DFT results

formula; system; method; cell volume per atom [Å³/atom]; experiment
CrB-type VB; -4.5% uniaxial strain along [010]; PET-OMAD-S (machine-learned potential); 8.6; unstrained VB (Cmcm): volume 9.43 Å³/atom (diffraction)